{"compound": "Pb₂RuBiO₆", "system": "thin (001)-oriented layer, film thickness ~8 Å, plane indexed on the ordered lattice, Ba replacing the outermost Pb atoms", "method": "HISS", "magnetic moment per atom [μ_B/atom]": 0.30}
{"compound": "CaMg5Se6", "space_group": "C2/m", "system": "(010) surface, 17.6 Å film", "method": "r²SCAN", "CBM depth below vacuum [eV]": 3.66}
{"compound": "TlCu₃Se₂", "system": "thin (100)-oriented layer, about 14 Å thick, with sulfur in place of the outermost selenium", "method": "HSE06", "ionization energy [eV]": 4.36}
{"compound": "Sn3Si4Ge7", "space_group": "Imm2", "system": "neutral Sn vacancy (site 3 of 3), 28-atom cell, from the pure elements", "method": "r²SCAN", "formation energy E_f [eV]": 2.79}
{"compound": "D019 MoCo₃", "system": "tungsten dopant on a molybdenum site (WMo), 1 in every 6 substituted", "method": "HISS", "density of states N(E) averaged over approximately E_F ± 0.4 eV [states/eV per atom]": 0.400, "spin polarization around the Fermi energy [%]": 13.40, "net spin magnetic moment per cell [Bohr magnetons]": 35.41, "maximum atom-resolved spin moment [Bohr magnetons]": 1.996}
{"compound": "Sr2CaNbO6", "space_group": "P21/c", "system": "neutral O vacancy (site 2 of 3), 40-atom cell, from the pure elements", "method": "r2SCAN+D3(BJ)-ATM", "formation energy E_f [eV]": -0.80}
{"compound": "rhombohedral Li₂NbOsO₆", "space_group": "R-3, rhombohedral", "system": "tellurium dopant on an osmium site (TeOs), 1 in every 4 substituted", "method": "HSE06", "remark": "not the ground state", "net spin magnetic moment per cell [Bohr magnetons]": 8, "maximum atom-resolved spin moment [Bohr magnetons]": 1.288}
{"compound": "monoclinic WSnS₄", "space_group": "Cm, monoclinic", "system": "2D sheet, 2L", "method": "r2SCAN+rVV10", "mean nearest-neighbor separation [Å]": 2.439, "z_max − z_min of the atomic positions [Å]": 9.133, "average spacing between adjacent layers [Å]": 5.982}
{"compound": "orthorhombic KAu₃Sn₃", "space_group": "Pmmn, orthorhombic", "system": "(100)-oriented surface, film 7.0 angstroms in thickness", "method": "r²SCAN", "mean nearest-neighbor separation [Å]": 2.834, "geometric slab thickness excluding atomic radii [Å]": 5.470, "shortest interatomic distance d_min [Å]": 2.714}
{"compound": "Ag3PS4", "space_group": "Pmn21", "system": "Sb substituting for P, 1 in 4", "method": "r²SCAN", "substitutional energy [eV]": 0.79}
{"compound": "trigonal ordered Rb₁.₅Na₀.₅MoO₄", "space_group": "P-3m1, trigonal", "system": "tantalum dopant on a molybdenum site (TaMo), 1 in every 6 substituted", "method": "HSE06", "theoretical largest E_g near the Fermi energy [eV]": 4.740, "theoretical ε(lowest unoccupied) − ε(highest occupied) [eV]": 1.122, "net spin magnetic moment per cell [Bohr magnetons]": 1, "maximum atom-resolved spin moment [Bohr magnetons]": 0.543, "measured": "undoped Rb1.5Na0.5MoO4 (P-3m1): optical gap = 4.84 eV (UV-vis-NIR diffuse reflectance edge)"}
{"compound": "orthorhombic La₂NiZn₃", "space_group": "Pmm2, orthorhombic", "system": "gallium dopant on a zinc site (GaZn) (next to 1 Ni and 2 Zn), 1 in every 12 substituted", "method": "HSE06", "density of states N(E) averaged over approximately E_F ± 0.4 eV [states/eV per atom]": 0.644}